Calculated properties

Compound & Symmetry & Theory & Result & experiment \\
\hline
Cr3O5 & C2/c & r²SCANh & theoretical Eg (direct) 0.94 eV; ρ_calc 5.03 g/cm^3 & - \\
Pa2HfO7 & R-3m & HSE06 & theoretical Eg (direct) 4.66 eV & - \\
enargite-type Cu3PS4 & - & HSE06 & theoretical Eg (direct) 2.35 eV & - \\
ZnBeWMoN4 & Pm & HSE06 & theoretical Eg (direct) 1.64 eV & - \\
KMgIrH6 & P3m1 & HSE06 & theoretical Eg (direct) 5.02 eV; theoretical band-gap energy (incl. SOC) 4.70 eV & - \\
LaAlSiS5 & P2_1/c & r²SCAN+rVV10 & theoretical Eg (direct) 2.73 eV & - \\
TiSeF8 & P2_1 & r²SCAN+rVV10 & theoretical Eg (direct) 4.99 eV & - \\
Li2(OH)Cl & Pnma & HSE06 & theoretical Eg (direct) 6.87 eV & - \\
Cr6Se2S7 & Pca2_1 & HSE06 & theoretical Eg (direct) 1.05 eV & - \\
Sn3O4 & C2/m & HSE06 & theoretical Eg (direct) 2.53 eV; theoretical band-gap energy (incl. SOC) 1.81 eV & Sn3O4 (phase not stated): band gap 2.9 eV (approximate value) \\
MgGe(OH)6 & P-1 & HSE06+D3 & theoretical Eg (direct) 6.95 eV; ρ_calc 3.27 g/cm^3; E_hull (compound itself excluded from the hull) -3 meV per atom & - \\
K5TiWO2F11 & Cm & r2SCAN & theoretical Eg (direct) 3.23 eV & - \\
cubic perovskite BaZrO3 & - & r²SCANh & theoretical Eg (direct) 4.81 eV; ρ_calc 6.22 g/cm^3; E_hull (compound itself excluded from the hull) -53 meV per atom & smallest direct gap 4.86 eV (cubic perovskite, UV-visible transmittance), density 6.26 g/cm³ (cubic, theoretical (X-ray) density) \\
HgWI6 & P-1 & r²SCAN+rVV10 & theoretical Eg (direct) 0.20 eV & - \\
AgSbO3 & Pn-3 & r²SCANh & theoretical Eg (direct) 1.75 eV; ρ_calc 6.69 g/cm^3; E_hull (compound itself excluded from the hull) 50 meV per atom & AgSbO3 (Fd-3m): band gap 2.3 eV (powder, spectroscopic ellipsometry) \\
LiHfPtAl & F-43m & HSE06 & theoretical Eg (direct) 2.57 eV; theoretical band-gap energy (incl. SOC) 1.81 eV & - \\
ZrWO4 & C2/m & HSE06 & theoretical Eg (direct) 1.37 eV; theoretical band-gap energy (incl. SOC) 0.94 eV & - \\
Ba4ZnScOsMoO12 & P4/mmm & r²SCAN+U+rVV10 & theoretical Eg (direct) 1.30 eV & - \\
Be3WN4 & I-42m & HSE06 & theoretical Eg (direct) 4.54 eV & - \\
Sr2Fe3PoO6 & Fmm2 & HSE06 & theoretical Eg (direct) 2.29 eV; theoretical band-gap energy (incl. SOC) 1.73 eV & - \\
Sb2SiS5 & P2_12_12 & r²SCAN+rVV10 & theoretical Eg (direct) 2.16 eV & - \\
CaSi2B2O8 & P-1 & HSE06 & theoretical Eg (direct) 8.40 eV & - \\
Ba(O2)3 & C2/c & HSE06 & theoretical Eg (direct) 1.29 eV & - \\
SnIrTeSe6 & R-3 & r²SCAN+rVV10 & theoretical Eg (direct) 0.80 eV & - \\